Simulation summary

With HSE06@PBE, we obtain for BaMg2Sb2 (space group P-3m1) a calculated band gap of 1.36 eV.
Calculations on orthorhombic LaYRu4Si4 (space group Cmmm) with PBEsol yield a longitudinal speed of sound in a polycrystal of 5.929 km/s, a transverse speed of sound in a polycrystal of 3.309 km/s and an elastic Debye temperature of 428.4 K.
With r2SCAN, we obtain for NaNO2 (space group Imm2) (remark: doubtful) a hole mass (harmonic mean over directions) of 9.317 m_e.
Calculations on AgCuTi (space group P3m1) with EAM (force field) (remark: without LO-TO splitting) yield a highest zone-center phonon of 241 cm-1.
Calculations on cubic ordered Zr0.25Ti0.75C (space group Pm-3m) with PBE yield a density of states within about 0.4 eV of the Fermi level of 0.167 states/eV per atom and an energy of mixing from ZrC and TiC in the Fm-3m structure of 70.83 meV/atom.
Calculations on CuAu-ordered Ga0.5Al0.5N (+1.6% (001) biaxial strain) with PET-OMat-S (machine-learned potential) yield an energy relative to the unstrained cell of 4.770 meV/atom and a mean in-plane stress, positive in tension of 4.201 GPa.
With PBEsol, we obtain for K3NaCl4 (space group Pm-3m) a volume of 28.5 Å³/atom.
With r2SCAN, we obtain for TiAl (space group P-6m2) (1 + 1 superlattice) a magnetic moment of 0.35 μB/atom.
Calculations on Li3Sb (space group Fm-3m) (-1.5% uniaxial strain along [111]) with r2SCAN yield a volume of 17.2 Å³/atom. As measured, unstrained Li3Sb (Fm-3m) has a volume of 17.64 Å³/atom (diffraction).
Calculations on Heusler TiPd2Sn (space group Fm-3m) with r2SCAN yield a density of 9.498 g/cm³, a mean distance to the nearest neighbour of 2.782 Å, a lattice constant a of 6.426 Å and a mean distance from the Pd site to its 8 nearest neighbours of 2.782 Å. When TiPd2Sn (Fm-3m) is measured, a = 6.335 Å (cubic MnCu2Al-type full Heusler, 300 K, powder XRD).
Calculations on rhombohedral LiCoSe2 (space group R-3m) with PBEsol yield an elastic constant C33 of 69.56 GPa, an elastic constant C44 of 22.56 GPa, a Poisson's ratio (Hill average) of 0.276, a longitudinal speed of sound in a polycrystal of 4.359 km/s, a transverse speed of sound in a polycrystal of 2.426 km/s and an elastic Debye temperature of 316.8 K.
With PBE, we obtain for rhombohedral AlTaC2 (space group R-3m) a density of states within about 0.2 eV of the Fermi level of 0.158 states/eV per atom and a mean Fermi velocity of 7.407 10⁵ m/s.